{"compound": "monoclinic CoCu", "space_group": "C2/m", "method": "EAM (force field)", "shear modulus (Hill average) [GPa]": 61.39, "Young's modulus (Hill average) [GPa]": 160.7, "Poisson's ratio (Hill average)": 0.309, "longitudinal speed of sound in a polycrystal [km/s]": 4.998, "transverse speed of sound in a polycrystal [km/s]": 2.628, "elastic Debye temperature [K]": 388.3}
{"compound": "orthorhombic Ag6AlBi", "space_group": "Pmm2", "system": "substitutional Si on the Al site, 1 of 4 replaced", "method": "PBEsol", "remark": "doubtful: it includes the strain energy of another functional's geometry", "substitution energy [eV]": 0.90}
{"compound": "orthorhombic Ba2Sr2IrRhO8", "space_group": "Amm2", "method": "r2SCAN+rVV10", "density of states within about 0.4 eV of the Fermi level [states/eV per atom]": 0.315, "spin polarisation near the Fermi level [%]": -53.96, "largest spin moment on one atom [μB]": 0.883}
{"compound": "PbSnSeTe", "space_group": "R3m", "system": "(11-20) surface, 4.4 Å film", "method": "HSE06@PBE", "computed band gap [eV]": 1.62}
{"compound": "L11 AgSbTe2", "system": "neutral vacancy on the Te sublattice, 28-atom supercell", "method": "r2SCAN", "density of states within about 0.4 eV of the Fermi level [states/eV per atom]": 0.230}
{"compound": "triclinic Li5TiP3", "space_group": "P-1", "system": "neutral vacancy on the Ti sublattice, pure-element reservoirs, 36-atom supercell", "method": "PET-OMat-S+D3(BJ) (machine-learned potential)", "defect formation energy [eV]": 6.21}
{"compound": "rhombohedral ScGeBiTe4", "space_group": "R3m", "system": "ultrathin sheet, 1L", "method": "rev-vdW-DF2", "mean distance to the nearest neighbour [Å]": 2.963, "height between the outermost atoms [Å]": 10.72, "lattice constant a [Å]": 4.248}
{"compound": "Si7C", "space_group": "P-43m", "system": "N substituting for Si (next to 1 C), 1 in 28", "method": "GFN1-xTB (tight binding)", "density of states within about 0.4 eV of the Fermi level [states/eV per atom]": 0.214}
{"compound": "rhombohedral CdCl2", "space_group": "R-3m", "system": "ultrathin sheet, 2 ML", "method": "PBE0@PBE", "computed band gap [eV]": 5.81, "experimental value": "bulk CdCl2 (R-3m): band gap = 6.4 eV (single crystal, near-normal-incidence reflectance)"}
{"compound": "tetragonal HfTi2N3", "space_group": "I4/mmm", "system": "(110) slab, 6.5 Å thick film", "method": "PBEsol", "surface energy [J/m²]": 1.52}
{"compound": "tetragonal Hg2ZnSeTe2", "space_group": "I-4m2", "system": "(100) slab, 6.7 Å thick film", "method": "PBE", "ionization potential [eV]": 5.08}
{"compound": "CuAu-ordered InGaP2", "method": "LDA", "volume [Å³ per atom]": 22.2}